Calculated properties

With DFT (LDA), we obtain for BPS2O2 (space group C2) a m<sub>e</sub>* of 0.57 m_e.
Calculations on the (100) surface of SiO2 (space group I41/amd) (3.5 Å film) with DFT-PBEsol yield an electron affinity of 3.20 eV. Experiment gives SiO2 (phase not stated) an electron affinity of 0.9 eV.
With r2SCAN+rVV10, we obtain for an atomically thin sheet of 2H-molybdenum ditelluride (1L nanosheet) an E<sub>vac</sub> − E<sub>VBM</sub> of 5.08 eV. Experimentally, MoTe2 (P63/mmc) has an ionisation energy of 4.9 eV ((0001) face, photoemission).
Calculations on Li<sub>6</sub>CoCl<sub>8</sub> (space group #139) with DFT-PBEsol (remark: doubtful) yield a D(E) averaged from about 0.4 eV below to about 0.4 eV above E<sub>F</sub> of 0.263 states/eV per atom and a spin polarization P close to the Fermi level of -93.60 %.
Calculations on nitrogen incorporated on the phosphorus sublattice in CuAu-ordered GaP<sub>0.5</sub>As<sub>0.5</sub> (space group #115) (x_N = 12.5%) with DFT-PBEsol yield a calculated maximum gap around the Fermi energy of 0.459 eV and a calculated highest occupied to lowest unoccupied eigenvalue gap of 0.459 eV. As measured, undoped GaP0.5As0.5 (alloy, F-43m) has a band gap of 2.0 eV (300 K).
With PET-OMAD-S (machine-learned potential), we obtain for Ta<sub>5</sub>NbC<sub>6</sub> (space group #47) a Hill-averaged shear modulus G<sub>H</sub> of 151.9 GPa and a Young's modulus (Voigt–Reuss–Hill average) of 390.3 GPa.
Calculations on the lithia (110) surface (space group #225) (slab thickness = 13.1 Å) with DFT-PBE yield an E<sub>surf</sub> of 0.92 J m-2.
With DFT-PBE, we obtain for a neutral nitrogen interstitial defect in tetratantalum hafnium pentacarbide (space group #12) (supercell size: 30 atoms, reference: pure elements) (remark: doubtful: it includes the strain energy of another functional's geometry) an E<sub>f</sub> of 4.01 eV.
Calculations on a slab cut parallel to the (001) plane of aluminum nitride (thickness ≈ 10 Å, Sc substituted for the outermost Al) with r2SCAN+rVV10 yield a calculated energy band gap of 0.82 eV.
Calculations on the α-germanium monotelluride (11-20) surface (space group #160) (slab thickness = 12.7 Å) with DFT-PBE yield an E<sub>surf</sub> of 0.23 J m-2.
Calculations on Co<sub>2</sub>NiAl (space group #139) with DFT-r2SCAN yield a D(E) averaged from about 0.4 eV below to about 0.4 eV above E<sub>F</sub> of 0.867 states/eV per atom, a spin polarization P close to the Fermi level of -65.04 % and a maximum local spin moment of 1.678 μB.
Calculations on Ba<sub>3</sub>Zr<sub>2</sub>SnO<sub>9</sub> (space group #65) with DFT-PBE yield a volume of 14.9 Å³/atom.
With DFT-PBE, we obtain for the (110) surface of AgSe (space group F-43m) (4.2 Å film) a workfunction of 5.74 eV.
Calculations on Y<sub>2</sub>AlSnSi<sub>2</sub> (space group #12) with DFT-PBEsol yield a minimum distance between any two atoms of 2.662 angstrom.
Calculations on the iron (111) surface (space group #225) (slab thickness = 9.8 Å) with DFT-PBEsol (remark: doubtful) yield a mean NN distance of 2.349 angstrom, a slab thickness between the outermost nuclei of 7.723 angstrom and a minimum distance between any two atoms of 2.335 angstrom.
With DFT-PBEsol, we obtain for VMoC (space group #119) an E<sub>f</sub> of -0.26 eV atom⁻¹.
Calculations on chlorine incorporated on the selenium sublattice (site 2 of 4) in ordered W<sub>0.75</sub>Mo<sub>0.25</sub>Se<sub>2</sub> (space group #25) (site fraction 1/16) with PBE+D3(BJ) yield a mean distance between the dopant and its 3 nearest neighbours of 2.495 angstrom.
With DFT (LDA), we obtain for the (0001) surface of hexagonal Na3Bi (space group P63/mmc) (14.4 Å film) an E<sub>surf</sub> of 0.30 J m-2.
Calculations on the (001) surface of rock-salt RbF (space group Fm-3m) (14.0 Å film) with HSE06@PBE yield a calculated direct band gap of 6.883 eV. When bulk RbF (Fm-3m) is measured, the band gap is 10.4 eV.
With revPBE, we obtain for the (311) surface of fluorite-type CoSi2 (space group Fm-3m) (9.6 Å film) a calculated energy band gap of 0.00 eV.
With DFT (LDA), we obtain for the (11-20) surface of wurtzite MgTe (space group P63mc) (20.5 Å film) an E<sub>vac</sub> − E<sub>VBM</sub> of 6.04 eV.
With DFT-PBEsol, we obtain for the Ga<sub>3</sub>P<sub>2</sub>As (11-20) surface (space group #156) (slab thickness = 7.8 Å) an E<sub>surf</sub> of 0.78 J m-2.
Calculations on Ir<sub>2</sub>Al<sub>9</sub> (space group #14) with DFT (LDA) (remark: doubtful: it includes the strain energy of another functional's geometry) yield an E<sub>f</sub> of -0.52 eV atom⁻¹.
Calculations on a neutral indium antisite on the gallium site in ordered In<sub>0.75</sub>Ga<sub>0.25</sub>P<sub>0.5</sub>As<sub>0.5</sub> (space group #6) (supercell size: 32 atoms, reference: pure elements) with DFT-PBEsol yield an E<sub>f</sub> of 0.06 eV.